DFT results

Task: estimate the r²SCAN result for Pt3SiGe4 [R3m].
Answer: minimum optical phonon frequency ω_min at the Γ point (imaginary modes negative) 38.66 cm⁻¹

Task: estimate the r²SCAN+D3(BJ)-ATM result for 8H-SiC [P6_3mc] (-3% uniaxial strain along [1-100]).
Answer: minimum optical phonon frequency ω_min at the Γ point (imaginary modes negative) 112.8 cm⁻¹, average electronic part of the relative permittivity 6.545 and mean long-wavelength refractive index 2.558
In the lab, unstrained SiC (3C, F-43m) shows an electronic permittivity of 6.52 (index squared extrapolated to zero photon energy, refractive index extrapolation). In the lab, unstrained SiC (4H, P63mc) shows a refractive index of 2.698 (at 498 nm).

Q: What does r²SCAN give for MgIn2Te4 [P-42m]?
A: The minimum optical phonon frequency ω_min at the Γ point (imaginary modes negative) is 44.00 cm⁻¹, the average κ_L at 300 K is 4.070 W/(m K), the κ_L perpendicular to c at 300 K is 4.592 W/(m K), the κ_ph ∥ c at 300 K is 3.026 W/(m K) and the directionally averaged lattice thermal conductivity at 300 K without isotope scattering is 4.138 W/(m K).

Task: estimate the GGA-PBEsol result for CdZnSe2 [P-4m2] (-1% biaxial strain in the (001) plane).
Answer: minimum optical phonon frequency ω_min at the Γ point (imaginary modes negative) 49.78 cm⁻¹

Task: estimate the PET-MAD-S 1.6 (machine-learned potential) result for CaInSeS [R3m] (on the lattice of CaYSeS).
Answer: minimum optical phonon frequency ω_min at the Γ point (imaginary modes negative) 81.95 cm⁻¹

Task: estimate the CHGNet 0.3.0 (machine-learned potential) result for Cu4Hg2SiGeS8 [Pm] (+1% uniaxial strain along [100]).
Answer: minimum optical phonon frequency ω_min at the Γ point (imaginary modes negative) 23.05 cm⁻¹

Q: What does HSE give for YAlO3 [Imma]?
A: The minimum optical phonon frequency ω_min at the Γ point (imaginary modes negative) is 112.5 cm⁻¹.

Q: What does PET-OMAD-S (machine-learned potential) give for Y2Se3 [P2_1/m]?
A: The minimum optical phonon frequency ω_min at the Γ point (imaginary modes negative) is 50.05 cm⁻¹.

Q: What does r²SCAN+D3(BJ) give for As2Sb2S3Te3 [R-3m]?
A: The minimum optical phonon frequency ω_min at the Γ point (imaginary modes negative) is -146.2 cm⁻¹.

Q: What does B3LYP+SOC give for IrN2 [P2_1/c] (-1.5% uniaxial strain along [100])?
A: The minimum optical phonon frequency ω_min at the Γ point (imaginary modes negative) is 176.9 cm⁻¹.

Task: estimate the PET-OMAD-S (machine-learned potential) result for PtIn2 [Fm-3m] (-2.4% biaxial strain in the (111) plane).
Answer: minimum optical phonon frequency ω_min at the Γ point (imaginary modes negative) 134.4 cm⁻¹

Q: What does GGA-PBEsol give for AlB2N3 [Imm2] (-1% uniaxial strain along [010])?
A: The minimum optical phonon frequency ω_min at the Γ point (imaginary modes negative) is 347.7 cm⁻¹, the average κ_L at 300 K is 155.6 W/(m K) and the directionally averaged lattice thermal conductivity at 300 K without isotope scattering is 165.0 W/(m K).

Task: estimate the B1WC result for HfNH [F-43m].
Answer: minimum optical phonon frequency ω_min at the Γ point (imaginary modes negative) 401.8 cm⁻¹

Task: estimate the GGA-PBEsol result for Na3Sr3AsSb2 [P-62m].
Answer: minimum optical phonon frequency ω_min at the Γ point (imaginary modes negative) 84.16 cm⁻¹

Task: estimate the r²SCAN+D3(BJ) result for huanzalaite (MgWO4).
Answer: minimum optical phonon frequency ω_min at the Γ point (imaginary modes negative) 100.1 cm⁻¹, average electronic part of the relative permittivity 4.114 and mean long-wavelength refractive index 2.028
In experiments on MgWO4 (P2/c), the refractive index is 1.988 (at 633 nm, least principal value, prism coupler).

Task: estimate the GGA-PBEsol result for NaCdPO4 [I-4] (-1.5% biaxial strain in the (100) plane).
Answer: minimum optical phonon frequency ω_min at the Γ point (imaginary modes negative) 98.82 cm⁻¹, average electronic part of the relative permittivity 2.617 and mean long-wavelength refractive index 1.618